Simulation summary

With r2SCAN, we obtain for ordered Mg₁.₅Zn₀.₅Au (space group #65) a longest distance from Au to its first shell of neighbours of 3.432 Å.

Calculations on epsilon-Ag₃Sn ((100) biaxial strain, ε = +1%) with HSE06 yield a volume of 19 Å³ per atom. Measurements on unstrained Ag3Sn (Pmmn) find a volume of 18.49 Å³/atom (diffraction).

With MACE-MPA-0 (machine-learned potential), we obtain for Al₂FeCu₂ (space group #139) a shear modulus (Hill average) of 76.49 GPa, a Young's modulus (Hill average) of 196.7 GPa, an elastic constant C11 of 206.7 GPa, an elastic constant C12 of 132.4 GPa, an elastic constant C13 of 122.3 GPa and an elastic constant C33 of 208.6 GPa.

With SCAN, we obtain for Cs₂SnH₅F (space group #107) an electron effective mass of 0.54 electron masses.

With r2SCAN, we obtain for Cs2LiRhF6 (space group Fm-3m) a median energy of the optical transitions of 12.85 eV.

With MEAM (force field), we obtain for Co₃Ni (space group #187) ((0001) biaxial strain, ε = +0.5%) an energy relative to the unstrained cell of 0.636 meV/atom and a mean in-plane stress, positive in tension of 1.823 GPa.

With rVV10, we obtain for monoclinic benzene (C₆H₆) an electron effective mass of 1.41 electron masses.

Calculations on Hf7AlN2 (space group Fm-3m) with BEEF-vdW yield a Poisson's ratio (Hill average) of 0.301, a longitudinal speed of sound in a polycrystal of 4.520 km/s, a transverse speed of sound in a polycrystal of 2.412 km/s and an elastic Debye temperature of 307.2 K.